Computed values

- Sc2Nb2AuCu (Cm, No. 8), ε_biax = -1.5% in the (001) plane: PET-OMAD-S (machine-learned potential) volume 17.6 Å³/atom
- B2 MgLa, ε_biax = -1% in the (001) plane: PET-OMAD-S (machine-learned potential) volume 30.0 Å³/atom [measured: unstrained MgLa (Pm-3m): volume 31.17 Å³/atom (diffraction)]
- HfWV2Si4 (Pm, No. 6): PET-OMat-S (machine-learned potential) volume 14.6 Å³/atom
- ordered W0.5Mo0.5O2 (P-6m2, No. 187), uniaxial strain ε = -1% along [1-100]: DFT-LDA volume 10.7 Å³/atom
- Na2KInF6 (Fm-3m, No. 225): DFT (PBEsol) volume 18.2 Å³/atom
- InScO3 (R3c, No. 161), P = 10 GPa: DFT (PBEsol) volume 11.6 Å³/atom
- Ba2TiSnO6 (Pmm2, No. 25): rigid-ion Morse (force field) (remark: doubtful) volume 13.4 Å³/atom
- Zn3S2Se (P3m1, No. 156): DFT (PBE) volume 21.3 Å³/atom
- BiMnAl2O6 (R3, No. 146): PBE+U volume 10.7 Å³/atom
- Ta3Pb (Pm-3n, No. 223): DFT (PBEsol) volume 18.7 Å³/atom
- Ge2Ga2Se5 (P-3m1), at 6 GPa: DFT-LDA volume 19.0 Å³/atom
- ordered PtGe0.5Si0.5 (Pm, No. 6): DFT (PBEsol) volume 15.5 Å³/atom